DFT results

Experimentally, AgGaS2 (I-42d) has a volume of 21.30 Å³/atom (diffraction).
Task: estimate the DFT (PBEsol) result for AgGaS2 [Pmn21].
Answer: cell volume per atom 21.5 Å^3/atom

Q: What does DFT (PBEsol) give for the (11-20) surface of ScAgTe2 [R3m] (4.2 Å film)?
A: The surface energy γ is 0.35 J/m2.

Task: estimate the rVV10 result for UNi2Al3 [Cmmm].
Answer: DOS near E_F (about ±0.4 eV) 0.929 states/eV per atom and largest atomic spin magnetic moment 1.716 Bohr magnetons

Task: estimate the r2SCAN meta-GGA result for Ca4MgAg5 intermetallic [#123].
Answer: DOS near E_F (about ±0.4 eV) 0.538 states/eV per atom

Task: estimate the r2SCAN meta-GGA result for Y replacing La (Y(La)) in LaNi2O4 (lanthanum nickel oxide) [#15] (site fraction 1/4).
Answer: total spin magnetic moment of the cell 4 Bohr magnetons and largest atomic spin magnetic moment 0.521 Bohr magnetons

Q: What does vdW-DF2 give for the (010) surface of Cd2ZnTe3 [Cc] (6.7 Å film)?
A: The valence band maximum below the vacuum level is 5.54 eV.

Task: estimate the r2SCAN meta-GGA result for YCuIn intermetallic [#189].
Answer: DOS near E_F (about ±0.4 eV) 0.472 states/eV per atom

Q: What does vdW-DF-cx give for the (100) surface of Ir4Ni [I4/m] (6.0 Å film)?
A: The work function φ is 5.08 eV.